Simulation summary

[optB86b-vdW] red lead (Pb3O4): V/N = 18.9 Å³/atom [lab value: volume = 18.20 Å³/atom (293 K, diffraction)]
[revPBE] BiMg2VO6 (space group No. 62): lattice parameter a = 12.655 Å, lattice parameter b = 5.550 Å, cell parameter along the c axis = 8.075 Å
[PBE+D3] MnGa4 (space group No. 229): ΔEf = -0.19 eV per atom
[optB88-vdW] SrO2 (space group No. 139): ΔEf = -2.19 eV per atom [lab value: formation enthalpy = -156.4 kcal/mol, or -2.261 eV/atom (single crystal, 298 K)]
[rVV10] Ba4Ru3O10 (space group No. 64): spin magnetic moment μS on the ruthenium atom = 0.86 μ_B [lab value: ordered moment = 1 μB (for Ru, neutron powder diffraction)]
[optB88-vdW] filled skutterudite LaOs4Sb12: total magnetic moment per atom = 0.00 μB/atom
[HSEsol] tetragonal scheelite BiVO4: ΔEf = -2.01 eV per atom
[revPBE] NaB15 (space group Imma): ΔEf = -0.05 eV per atom
[DFT-LDA] ZrS3 (space group No. 11) (remark: without LO-TO splitting): top zone-centre optical mode = 509 cm^-1 [lab value: highest zone-centre phonon = 529 cm⁻¹ (298 K, Ag mode, Raman)]
[HSE06 hybrid DFT] hexagonal YMnO3 (space group No. 185): spin magnetic moment μS on the manganese atom = 3.24 μ_B [lab value: ordered moment = 2.9 μB (hexagonal, for Mn, 30 K, neutron powder diffraction)]
[r2SCANh] monoclinic W18O49: V/N = 13.1 Å³/atom [lab value: volume = 13.16 Å³/atom (diffraction)]
[r2SCAN+D4] sulvanite Cu3VS4 (space group P-43m): calculated minimum vertical gap between the valence and conduction bands = 1.55 eV